Within GGA-PBEsol, AuBa2CoN2 [Pmmm] is found to have a volume of 19.5 Å³/atom.

NOClF4 [I4cm] (at 1 GPa) was studied in HSE06+D3, where its volume equals 13.7 Å³/atom.

Within GAM, GeHg2Te4 [I-4] (-3% isotropic strain within the (100) plane) is found to have a volume of 36.4 Å³/atom.

Within r²SCAN, Co6MoNb [P4/mmm] is found to have a volume of 11.8 Å³/atom.

Within MACE-MPA-0 (machine-learned potential), CuAgSb2O4 [Pmn21] (remark: doubtful: it relaxed to a cell whose proportions differ from the given one's by over 8%) is found to have a volume of 15.2 Å³/atom.

Ag4In4Se5S3 [P1] (-1% biaxial strain in the (001) plane) was studied in GGA-PBEsol, where its volume equals 25.7 Å³/atom.

Within GGA-PBEsol, paraelectric LiNbO3 [R-3c] is found to have a volume of 10.6 Å³/atom. In the lab, it shows a volume of 10.29 Å³/atom (diffraction).

Within MACE-MPA-0 (machine-learned potential), Ba2LuO6W [P4/mmm] (ε_[100] = +2%, uniaxial) is found to have a volume of 15.3 Å³/atom.